{"formula": "Y6As2Sb3Bi", "sg": "C2/m", "xc": "PBEsol", "formation energy [eV/atom]": -1.26}
{"formula": "AgSnBi", "sg": "I4mm", "xc": "HSE06", "remark": "doubtful: it includes the strain energy of another functional's geometry", "formation energy [eV/atom]": 0.11}
{"formula": "YInOS2", "sg": "P4/nmm", "xc": "r2SCAN", "formation energy [eV/atom]": -2.11}
{"formula": "SrVO2H", "sg": "P4/mmm", "xc": "rSCAN", "remark": "doubtful: it includes the strain energy of another functional's geometry", "formation energy [eV/atom]": -2.31}
{"formula": "magnesium tin telluride (Mg2SnTe4)", "sg": "I-42m", "xc": "SG4", "formation energy [eV/atom]": -0.42}
{"formula": "Hf3PdCoAuAl3", "sg": "P-6", "xc": "LDA", "remark": "doubtful: it includes the strain energy of another functional's geometry", "formation energy [eV/atom]": -0.66}
{"formula": "HgCd3S3Te", "sg": "R3m", "xc": "PBEsol", "formation energy [eV/atom]": -0.45}
{"formula": "aluminum iron oxide (AlFeO3)", "sg": "R-3c", "xc": "r2SCAN", "formation energy [eV/atom]": -2.21}
{"formula": "Li5PS", "sg": "P4/mmm", "xc": "r2SCAN", "formation energy [eV/atom]": -1.08}
{"formula": "Ag2ZnSnS3Te", "sg": "Cm", "xc": "HSE06", "formation energy [eV/atom]": -0.41}
{"formula": "ordered Hg0.5Mg0.5Te", "sg": "P3m1", "xc": "PET-OMat-S (machine-learned potential)", "formation energy [eV/atom]": -0.51}
{"formula": "potassium uranium fluoride (KUF6)", "sg": "R-3", "xc": "SevenNet-l3i5 (machine-learned potential)", "formation energy [eV/atom]": -3.48, "measured": "KUF6 (C2/m): formation enthalpy -2715 kJ/mol, or -3.517 eV/atom (298.15 K, solution calorimetry)"}
{"formula": "silver iridium iodide (Ag2IrI6)", "sg": "R-3", "xc": "rVV10", "formation energy [eV/atom]": -0.49}
{"formula": "ordered Ga0.75Al0.25Sb", "sg": "Cm", "xc": "PBEsol+D3", "remark": "doubtful: it includes the strain energy of another functional's geometry", "formation energy [eV/atom]": -0.11}
{"formula": "HfZrTiSiO8", "sg": "I-4", "xc": "MACE-MPA-0+D3(BJ) (machine-learned potential)", "formation energy [eV/atom]": -3.39}
{"formula": "C5H10N2S2", "sg": "C2/c", "xc": "LDA", "remark": "doubtful: it includes the strain energy of another functional's geometry", "formation energy [eV/atom]": -0.16}
{"formula": "ZrNbPt2Pd4", "sg": "P4/mmm", "xc": "r2SCAN", "formation energy [eV/atom]": -0.68}
{"formula": "Mn2NiZnC", "sg": "P4/mmm", "xc": "PET-OMat-S (machine-learned potential)", "formation energy [eV/atom]": -0.10}
{"formula": "Hf2TaC2N", "sg": "Imm2", "xc": "PET-MAD-S 1.6 (machine-learned potential)", "formation energy [eV/atom]": -1.27}
{"formula": "IrPtRh4Ni2Al8", "sg": "Imm2", "xc": "optB86b-vdW", "remark": "doubtful: it includes the strain energy of another functional's geometry", "formation energy [eV/atom]": -0.90}
{"formula": "intermetallic CoPt3Ni3", "sg": "Imm2", "xc": "PET-OMat-S (machine-learned potential)", "formation energy [eV/atom]": -0.06}
{"formula": "In2Al4P5Sb", "sg": "P3m1", "xc": "HSE06", "remark": "doubtful: it includes the strain energy of another functional's geometry", "formation energy [eV/atom]": -0.48}
{"formula": "Cu3FeSe2S2", "sg": "Cmm2", "xc": "PBEsol", "formation energy [eV/atom]": -0.26}
{"formula": "rock salt MgS", "sg": "Fm-3m", "xc": "PBEsol", "formation energy [eV/atom]": -1.49, "measured": "formation enthalpy -346 kJ/mol (298.15 K)"}
{"formula": "Ca2PI", "sg": "P3m1", "xc": "LDA", "formation energy [eV/atom]": -1.60}
{"formula": "TiNi2", "sg": "Immm", "xc": "PBEsol", "formation energy [eV/atom]": -0.42}
{"formula": "CdIn2SiO6", "sg": "R3", "case": "R3 order with 38% unlike pairs", "xc": "SevenNet-0 (machine-learned potential)", "formation energy [eV/atom]": -1.69}
{"formula": "ZrTa3Si2", "sg": "Fmm2", "xc": "AM05", "remark": "doubtful: it includes the strain energy of another functional's geometry", "formation energy [eV/atom]": -0.67}
{"formula": "intermetallic Al2CoCu2", "sg": "I4/mmm", "xc": "MACE-MPA-0 (machine-learned potential)", "formation energy [eV/atom]": -0.37}
{"formula": "Ag2Al2STe3", "sg": "P1", "case": "42% unlike-species pairs, P1 ordering", "xc": "AM05", "remark": "doubtful: it includes the strain energy of another functional's geometry", "formation energy [eV/atom]": -0.35}
{"formula": "ordered Ta0.2Nb0.8Mo", "sg": "P4/mmm", "xc": "GAM", "formation energy [eV/atom]": -0.12}
{"formula": "intermetallic Pd2AgSn6", "sg": "C2/m", "xc": "SevenNet-l3i5 (machine-learned potential)", "formation energy [eV/atom]": -0.22}